DFT results

Within LDA, NbS<sub>4</sub>Se<sub>4</sub>W<sub>3</sub> (space group Cm) is found to have an electronic DOS in a window of about ±0.4 eV centered on the Fermi energy of 0.350 states/eV per atom.

Mo (space group Im-3m) was studied in GGA-PBEsol, where its electronic DOS in a window of about ±0.4 eV centered on the Fermi energy equals 0.639 states/eV per atom.

In the lab, undoped N4Si3 (amorphous) shows a band gap of 5.0 eV (approximate value). Within PW91, a neutral H interstitial defect in β-N<sub>4</sub>Si<sub>3</sub> (space group P6<sub>3</sub>/m) (28-atom cell) is found to have a computed max. energy gap near E<sub>F</sub> of 4.030 eV and a computed gap between the highest occupied and lowest unoccupied levels of 0.000 eV.

The (100) surface of Cr2Tl (space group I4/mmm) (4.5 Å film) was studied in r²SCAN (remark: doubtful), where its computed bandgap energy equals 0.00 eV.

A B substitutional on N in NTi (space group I4/mmm) (under -1% of biaxial strain in the (001) plane, 1 in 16) was studied in GGA-PBEsol, where its lattice parameter along the a axis equals 2.945 Å, its length of lattice vector c equals 4.239 Å, its mean dopant–neighbour distance over the 6 closest atoms equals 2.106 Å and its change in cell volume per atom equals 0.464 %.

A Te substitutional on Sb in CoHf<sub>4</sub>Ir<sub>3</sub>Sb<sub>4</sub> (space group P-43m) (1 in 8) was studied in r²SCAN, where its computed max. energy gap near E<sub>F</sub> equals 1.296 eV and its computed gap between the highest occupied and lowest unoccupied levels equals 0.000 eV.

Within GGA-PBE, a (11-20)-oriented surface of Cl<sub>4</sub>PbSr (space group R-3m) (7.5 Å film) is found to have an EA of 2.78 eV.

Within GGA-PBE, a neutral H interstitial defect in As<sub>2</sub>CaMg<sub>2</sub> (space group P-3m1) (30-atom cell, from the pure elements) is found to have an energy of formation of 1.45 eV.

Within GW (G0W0@PBE), CaF<sub>4</sub>Mg (space group P4/mmm) is found to have a computed bandgap energy of 10.00 eV.

The (010) surface of Sc2GeHfO7 (space group Cm) (13.2 Å film) was studied in r²SCAN, where its average distance from each atom to its closest neighbor equals 1.879 Å, its height difference between the highest and lowest nuclei in the film equals 12.37 Å and its minimum interatomic distance equals 1.726 Å.

As measured, NiSi (Pnma) has a work function of 4.84 eV. A (001)-oriented surface of B20 NiSi (space group P2<sub>1</sub>3) (4.5 Å film) was studied in GGA-PBEsol, where its work function equals 4.82 eV.

A neutral S-site vacancy in a sheet of S<sub>2</sub>Sn (36-atom cell) was studied in r²SCAN (remark: doubtful), where its ionization potential (IP) equals 6.06 eV.

Within vdW-DF, Si substituting for P (4-fold site) in InBP2 (space group R3m) (1 in 14) (remark: doubtful: it includes the strain energy of another functional's geometry) is found to have an energy of substitution of 1.47 eV.

Within MACE-MPA-0 (machine-learned potential), a two-dimensional crystal of GeBiSbTe₄ (space group #160) (2-layer) (remark: doubtful: it includes the strain energy of another functional's geometry) is found to have a cleavage energy E<sub>cl</sub> of 0.08 J m-2.

Experiment gives bulk InS (β, orthorhombic, Pnnm) a band gap of 2.07 eV (indirect). Within HSE, a (010)-oriented surface of orthorhombic InS (10.7 Å film) is found to have a computed bandgap energy of 0.00 eV.

Within GGA-PBEsol, a (100)-oriented surface of BaIO<sub>2</sub>Sc (space group Cmcm) (12.1 Å film) is found to have an average distance from each atom to its closest neighbor of 2.325 Å, a height difference between the highest and lowest nuclei in the film of 13.89 Å and a minimum interatomic distance of 1.875 Å.

Cd<sub>4</sub>HgMgS<sub>5</sub>Se (space group Cm) was studied in SevenNet-0 (machine-learned potential), where its bulk modulus K equals 49 GPa.

A (110)-oriented surface of cubic Ba<sub>2</sub>O<sub>6</sub>TaY (12.0 Å film) was studied in GGA-PBE, where its EA equals 2.79 eV.

A neutral As-on-Ga antisite defect (site 5 of 5) in AlAs<sub>5</sub>Ga<sub>5</sub>P (space group Pm) (24-atom cell) was studied in GGA-PBE (remark: doubtful), where its total spin moment per cell equals 0.067 μB.

Within GGA-PBEsol, the (010) surface of Ba2Bi3 (space group Immm) (11.7 Å film) is found to have an electronic DOS in a window of about ±0.2 eV centered on the Fermi energy of 0.492 states/eV per atom.

Within GGA-PBE, a (100)-oriented surface of AsCuSiZr (space group P4/nmm) (7.3 Å film) is found to have an electronic DOS in a window of about ±0.2 eV centered on the Fermi energy of 0.525 states/eV per atom.

Within revPBE, a neutral Se vacancy (site 2 of 3) in a sheet of Mo3SSe3Te2 (27-atom cell) (remark: doubtful) is found to have an ionization potential (IP) of 5.03 eV.

Within GGA-PBEsol, MnFePdNi2Pt3 (space group Amm2) is found to have a total magnetic moment per atom of 1.20 Bohr magnetons per atom.

Measurements on BaS3Ta (P63/mmc) find a volume of 23.31 Å³/atom (diffraction). BaS<sub>3</sub>Ta (space group P6<sub>3</sub>/mmc) was studied in GGA-PBE, where its cell volume per atom equals 23.9 Å3/atom.